Computed values

We ran r²SCAN+rVV10 on C$_{26}$H$_{32}$N$_{8}$O$_{6}$S$_{2}$ in P$\bar{1}$ and found that its average volume per atom is 9.9 Å³ per atom.
We ran DFT-r2SCAN on Yb$_{7}$Ni$_{4}$InGe$_{12}$ in P4/m and found that its average volume per atom is 18.6 Å³ per atom. When it is measured, the volume is 18.43 Å³/atom (293 K, diffraction).
When FeRuPt$_{6}$ in C2/m is calculated with DFT-r2SCAN, the average volume per atom is 14.8 Å³ per atom.
When BaNi$_{2}$In$_{9}$ in P6/mmm is calculated with DFT-r2SCAN, the average volume per atom is 24.1 Å³ per atom.
We ran DFT-r2SCAN on Ba$_{5}$Sr$_{4}$Ca$_{4}$ in Cm and found that its average volume per atom is 56.1 Å³ per atom.
When LaAg$_{2}$CuF$_{8}$ in P$\bar{1}$ is calculated with DFT-r2SCAN, the average volume per atom is 14.5 Å³ per atom.
We ran DFT-r2SCAN on Ba$_{2}$MgGa$_{4}$Sn$_{3}$ in P$\bar{4}$m2 and found that its average volume per atom is 26.8 Å³ per atom.
When Ba2Ni2Ga in C2/c is calculated with DFT-r2SCAN, the average volume per atom is 25.4 Å³ per atom.